DFT results

Crystal, Symmetry, System, measured, Functional, Remark, Result
B₂InN₆Sc₃, C2, -, -, PET-MAD-S 1.6 (machine-learned potential), -, volume 12.5 Å³/atom
GaAlN2, P3m1, -3% biaxial strain in the (0001) plane, -, PBE, -, volume 10.7 Å³/atom
ordered Ge₀.₇₅Si₀.₂₅, R3m, +2.4% shear strain between [0001] and [11-20], -, GFN1-xTB (tight binding), -, elastic strain energy 1.413 meV atom⁻¹; τ 0.794 GPa
wurtzite CSi, -, "-1.5% uniaxial strain along [0001], other dimensions held", -, LDA, -, softest optical mode frequency at q = 0 (negative if unstable) 263.7 cm^-1
AsIn₃P₂, I4̄m2, -, -, r²SCAN, -, enthalpy of formation -0.37 eV per atom
Co₃GePdSi₃, R3, -, -, PBE, -, enthalpy of formation -0.40 eV per atom
GeS₂Sc₂Te₂, I4̄m2, -, -, PET-MAD-S 1.6 (machine-learned potential), -, softest optical mode frequency at q = 0 (negative if unstable) -133.2 cm^-1
TiS2, -, sheet, -, rSCAN, -, theoretical direct band gap 0.644 eV
K2Ag2SeTe, P4mm, +1% biaxial strain in the (001) plane, -, PBEsol, without LO-TO splitting, highest optical phonon frequency at Γ 140 cm^-1
ordered Sc₀.₆Al₀.₄N, C2/m, +1.5% biaxial strain in the (100) plane, -, PBEsol, -, hole effective mass mh* harmonically averaged over directions 0.432 m₀; elastic strain energy 6.494 meV atom⁻¹; mean in-plane normal stress in the tension-positive convention 6.889 GPa
Ga2AlAs3, I-4m2, +3% biaxial strain in the (001) plane, -, PBEsol+D3(BJ), -, theoretical E_gap 0.57 eV
ordered Sc₀.₅In₀.₅N, P4/mmm, -, -, PBEsol, -, conduction-band effective mass 0.11 m₀
rutile O₂Ti, P4₂/mnm, -1% biaxial strain in the (001) plane, "unstrained O2Ti (rutile, P42/mnm): static permittivity = 114 (powder state)", PBEsol, doubtful, static dielectric constant κ 289.7
AlBNa₂O₆Zr, R3m, -, -, PBE, -, enthalpy of formation -2.47 eV per atom
o-HfO₂, Pca2₁, +1.5% shear strain between [100] and [010], -, PBEsol, -, mean NN distance 2.061 angstrom; minimum first-shell coordination distance d_min of O 2.028 angstrom; maximum first-shell bond length around oxygen 2.235 angstrom
CaO₆PbTi₂, R3m, -2% biaxial strain in the (0001) plane, -, PET-MAD-S 1.6 (machine-learned potential), -, elastic strain energy 10.18 meV atom⁻¹; mean in-plane normal stress in the tension-positive convention -7.023 GPa
Janus SSeSn, P3m1, -0.8% biaxial strain in the (0001) plane, "SSeSn (alloy, P-3m1): band gap = 1.59 eV (nanostructure, diffuse reflectance)", GW (G0W0 from PBE), -, theoretical E_gap 1.36 eV
periclase (MgO), -, -1.2% biaxial strain in the (001) plane, "unstrained MgO (Fm-3m): volume = 9.34 Å³/atom (296 K, diffraction)", PET-OMAD-S+D3(BJ) (machine-learned potential), -, volume 9.0 Å³/atom
ordered InTe₀.₅Se₀.₅, R3m, -, -, LDA, doubtful, G_Hill 14.25 GPa; Young's modulus E in the Hill approximation 36.49 GPa; elastic constant C11 63.50 GPa; elastic constant C12 20.43 GPa; elastic constant C13 15.47 GPa; elastic constant C33 33.44 GPa
Bi₂NbSbSe₁₄Y₄, C2/m, -, -, SevenNet-0 (machine-learned potential), -, softest optical mode frequency at q = 0 (negative if unstable) -47.87 cm^-1
TaCdSe2, P-6m2, -, -, PW91, -, volume 23.9 Å³/atom
BaZrIn3Sn3, P4mm, -, -, LDA, doubtful: it includes the strain energy of another functional's geometry, enthalpy of formation -0.28 eV per atom
osbornite (NTi), -, "+1.6% uniaxial strain along [111], other dimensions held", -, PBE, -, "near-Fermi-level density of states (DOS, window half-width ≈ 0.2 eV) 0.436 states/eV per atom; Fermi-surface average of vF 6.843 10⁵ m/s; elastic strain energy 3.615 meV atom⁻¹; axial stress under uniaxial loading (tensile positive) 7.814 GPa"
ordered ZnTe₀.₂₅Se₀.₇₅, P4̄3m, -, -, TASK, -, conduction-band effective mass 0.17 m₀